Simulation summary

formula  space group  system  theory  remark  result  experiment
strontium metatantalate (SrTa2O6)  C2/m  (100) biaxial strain, ε = +0.5%  BEEF-vdW  -  mean electron mass 1.22 m_e  -
NbMoTi6  P4/mmm  -  MACE-MPA-0 (machine-learned potential)  -  volume 16.8 Å³/atom  -
MnFe2Pt2Pd5  P4mm  (001) biaxial strain, ε = -0.8%  SevenNet-0 (machine-learned potential)  -  energy relative to the unstrained cell 0.555 meV/atom; mean in-plane stress, positive in tension -0.830 GPa  -
CsCl-type CoSi  Pm-3m  -3% biaxial strain in the (001) plane  LDA  -  density of states within about 0.2 eV of the Fermi level 0.739 states/eV per atom; mean Fermi velocity 3.143 10⁵ m/s; spin polarisation near the Fermi level -17.67 %; largest spin moment on one atom 0.336 μB  -
LaCuSe  P4/nmm  -  r²SCAN  -  volume 25.3 Å³/atom  -
Cu4SnPbS4Se2  Cm  -  PET-MAD-S 1.6 (machine-learned potential)  -  bulk modulus 64 GPa  -
C10H8Br2Cl2Bi2Pt  P-1  -  r²SCAN  doubtful: it includes the strain energy of another functional's geometry  energy of formation 0.09 eV/atom  -
cuprous cyanide (CuCN)  P6mm  -  PBEsol+D3(BJ)  doubtful: it relaxed to a cell whose proportions differ from the given one's by over 8%  energy of formation 0.53 eV/atom  CuCN (phase not stated): formation enthalpy = 96.2 kJ/mol (298 K)
Mg2LuBiO6  R3  -  MS0  -  computed band gap 2.04 eV  -
Y3RuSn3Ge2  P-62m  -  r2SCAN+SOC  -  density of states within about 0.2 eV of the Fermi level 0.510 states/eV per atom  -
Co7Al  Fm-3m  -  PBEsol+SOC  -  computed band gap 0.00 eV  -
SOBr2  P21/m  -  rev-vdW-DF2  -  mean electron mass 1.93 m_e  -
Ag2HgZrS2Te2  C2  -  PET-MAD-S 1.6 (machine-learned potential)  without LO-TO splitting  top optical phonon 357 cm-1  -
MgZr3Ir2NiIn2  Amm2  -  TPSS  doubtful: it includes the strain energy of another functional's geometry  energy of formation -0.56 eV/atom  -
NbRhCu4  F-43m  -  SevenNet-l3i5 (machine-learned potential)  -  energy of formation -0.09 eV/atom  -
RuCo2CuAl4  R-3m  -  r²SCAN  -  reflectance at 589 nm 52.92 %; refractive index at 589 nm 2.149; extinction coefficient at 589 nm 2.888; refractive index at 193 nm 2.147; extinction coefficient at 193 nm 2.416  -
stannite AZTS  -  external pressure of 3 GPa  PBEsol  -  computed smallest direct gap 0.199 eV  -
TaNbS2Te2  P3m1  -  r2SCAN+D3(BJ)  -  density of states within about 0.4 eV of the Fermi level 0.719 states/eV per atom  -
PdCo2Pt5Ni2  P2/m  -  r²SCAN  -  energy of formation -0.12 eV/atom  -
Pb  I4/mmm  -  HSEsol  -  density of states within about 0.4 eV of the Fermi level 0.446 states/eV per atom  -
FeCoAl2  P4/mmm  -  SevenNet-0 (machine-learned potential)  -  volume 11.7 Å³/atom  -
UIr2Si2  P4/nmm  -  LDA  not the ground state  energy of formation -0.73 eV/atom  -
Tl2GaAl2N5  I-4m2  -  PET-OMat-S+D3(BJ) (machine-learned potential)  -  lowest optical phonon at the zone centre (negative if imaginary) 34.95 cm⁻¹  -
SrMg2Sb2O8  P-3  -  PBEsol  -  volume 17.3 Å³/atom  -
Ta3Cr2  I4/mmm  (001) biaxial strain, ε = +2.4%  PBEsol  -  density of states within about 0.2 eV of the Fermi level 1.103 states/eV per atom; energy relative to the unstrained cell 18.80 meV/atom; mean in-plane stress, positive in tension 8.244 GPa  -
Hg6TeS3Se2  -  two-dimensional structure, under an in-plane biaxial strain of +1.6%  r²SCAN  -  mean electron mass 0.24 m_e  -
Ir8Ni  I4/mmm  -0.75% uniaxial strain along [100]  r²SCAN  -  density of states within about 0.2 eV of the Fermi level 1.037 states/eV per atom; energy relative to the unstrained cell 1.320 meV/atom; uniaxial stress, positive in tension -4.168 GPa  -
Au5PS4Cl2  Cm  -  HSE06  -  computed band gap 2.34 eV  -
delafossite copper(I) gallium oxide  R-3m  -  SOGGA11  -  volume 11.2 Å³/atom  volume = 11.32 Å³/atom (diffraction)
RbKNaAs  P63mc  -  LDA  doubtful: the gap is so narrow that the bands may be inverted  mean electron mass 0.09 m_e  -
Ta2WZrSe8  P-6m2  -  r2SCAN+D3(BJ)  -  density 7.782 g/cm³; mean distance to the nearest neighbour 2.603 Å; lattice constant a 3.468 Å; lattice constant c 26.00 Å; mean distance from the Zr site to its 6 nearest neighbours 2.650 Å  -
Sn4Zn4Te3Se5  Cmm2  -  rev-vdW-DF2  -  computed band gap 0.00 eV  -